Computed values

## rhombohedral GaAlAsP (space group R3m, No. 160)
DFT (r2SCAN) results
K0: 82 GPa

## tetragonal CrTaO4 (space group I41md, No. 109)
r2SCAN+U results
K0: 233 GPa
measured: CrTaO4 (alloy, P42/mnm): bulk modulus 181 GPa

## YMn4P2 (space group P42/mnm)
DFT (r2SCAN) results
K0: 88 GPa

## tetragonal LiSr2GaAs2F2 (space group P-4m2, No. 115)
DFT (r2SCAN) results
K0: 57 GPa

## Sc5Al (space group P21/m)
DFT (r2SCAN) results
K0: 63 GPa

## Cd4TeSeS2 (space group I-42m)
r2SCAN+rVV10 results
K0: 55 GPa

## tetragonal LaCrAsO (space group P4/nmm, No. 129)
DFT (r2SCAN) results
K0: 78 GPa

## trigonal Y6MgSi2Se14 (space group P3, No. 143)
DFT (r2SCAN) results
K0: 56 GPa

## hexagonal Ti10Ga3Sb3 (space group P-62m, No. 189)
DFT (r2SCAN) results
K0: 123 GPa

## monoclinic Rb2AsCl5 (space group P21/c, No. 14)
r2SCAN+rVV10 results
K0: 17 GPa

## rhombohedral Hf4NbC5 (space group R-3m, No. 166)
DFT (r2SCAN) results
K0: 259 GPa

## tetragonal Zr4IrGa (space group P4/mcc, No. 124)
DFT (PBEsol) results
K0: 128 GPa